Computed values

compound & space group & case & functional & result & measured \\
\hline
Ba$_{2}$LaBiO$_{6}$ & C2/m & - & HSE12 & theoretical smallest valence-to-conduction band gap at the same k-point 4.497 eV & optical gap 1.77 eV (monoclinic double perovskite, powder, diffuse reflectance) \\
Cd$_{4}$Al$_{3}$GaAs$_{4}$O$_{4}$ & P1 & lattice fixed to that of Mg$_{4}$Al$_{3}$GaAs$_{4}$O$_{4}$ & DD-r2SCANH+SOC & theoretical smallest valence-to-conduction band gap at the same k-point 1.680 eV & - \\
PbZn$_{3}$Se$_{2}$Te$_{2}$ & R3m & lattice fixed to that of HgZn$_{3}$Se$_{2}$Te$_{2}$ & LDA & theoretical smallest valence-to-conduction band gap at the same k-point 0.941 eV & - \\
Bi$_{2}$Se$_{3}$ (bismuth(III) selenide) & P$\bar{4}$2$_{1}$c & - & DD-r2SCANH & theoretical smallest valence-to-conduction band gap at the same k-point 1.470 eV & Bi2Se3 (tetradymite, R-3m): band gap 0.27 eV (298 K) \\
Ga$_{5}$AlP$_{6}$ & P31m & - & HSE & theoretical smallest valence-to-conduction band gap at the same k-point 2.310 eV & - \\
In$_{3}$Ga$_{5}$P$_{8}$ & P3m1 & - & LDA & theoretical smallest valence-to-conduction band gap at the same k-point 0.544 eV & - \\
Ga$_{2}$AlNP$_{2}$ & I$\bar{4}$m2 & +3% uniaxial strain parallel to [001] & GGA-PBEsol & theoretical smallest valence-to-conduction band gap at the same k-point 0.371 eV & - \\
MgLa$_{2}$SnO$_{6}$ & R$\bar{3}$ & +0.8% uniaxial strain parallel to [0001] & HISS & theoretical smallest valence-to-conduction band gap at the same k-point 7.323 eV; energy relative to the unstrained structure 0.602 meV atom⁻¹; uniaxial normal stress (compression negative) 1.863 GPa & - \\
LiAlI$_{4}$ (lithium tetraiodoaluminate) & I$\bar{4}$ & -0.5% biaxial strain parallel to (100) & r2SCAN+D3(BJ)-ATM & theoretical smallest valence-to-conduction band gap at the same k-point 4.210 eV & - \\
α-zinc diphosphide & P4$_{3}$2$_{1}$2 & - & DD-r2SCANH & theoretical smallest valence-to-conduction band gap at the same k-point 2.359 eV & smallest direct gap 2.46 eV (at an unstated temperature) \\
BaBiO$_{2}$I & I4mm & +2.25% [100]/[001] shear strain & M08-HX & theoretical smallest valence-to-conduction band gap at the same k-point 5.834 eV & - \\
In$_{5}$Sb$_{3}$As$_{2}$ & C2 & - & HISS & theoretical smallest valence-to-conduction band gap at the same k-point 0.662 eV; harmonic mean of the directional hole effective masses 0.095 mₑ & InAs0.4Sb0.6 (alloy, F-43m): optical gap 0.1 eV (298 K, approximate composition of gap minimum; may be raised by Moss-Burstein shift, optical absorption) \\